With r2SCAN+rVV10, we obtain for Sb-site Sn (Sn_Sb) in B1 SbY (25% Sn doping) an electronic density of states near the Fermi level (within about 0.4 eV) of 0.310 states/eV per atom.

With DFT (PBE), we obtain for BiK₄O₁₂Sb₂Ta in I4/mmm a V/N of 13.6 Å³/atom.

Calculations on Ta substituting for Nb in NbSi2 in P3112 (1 in 9) with DFT (PBEsol) yield an electronic density of states near the Fermi level (within about 0.4 eV) of 0.325 states/eV per atom.

Calculations on Cd3ZnS2Se2 in R3m with DFT (PBEsol) yield a length of lattice vector a of 4.128 angstrom and a c of 40.66 angstrom.

Calculations on the (001) surface of MnP-type IrSi in Pnma (12.5 Å film) with DFT (r2SCAN) yield a work function of 4.89 eV. In experiments on IrSi (Pnma), the work function is 5.08 eV (photoemission in UHV).

With hybrid DFT (HSE06), we obtain for MoSe₂Te₂W in P6̄m2 a theoretical widest band gap in the vicinity of the Fermi level of 0.586 eV and a theoretical E_LUMO − E_HOMO of 0.586 eV.

With DFT (PBEsol), we obtain for a (110) slab of ReTe₂ (rhenium telluride) in Pa3̄ (6.9 Å thick film) a theoretical electronic band gap of 0.00 eV.

Calculations on an atomically thin sheet of ordered InSe₀.₅S₀.₅ in R3m (2 layers thick) with PBE+D3 (remark: doubtful) yield an electron affinity χ of 5.01 eV.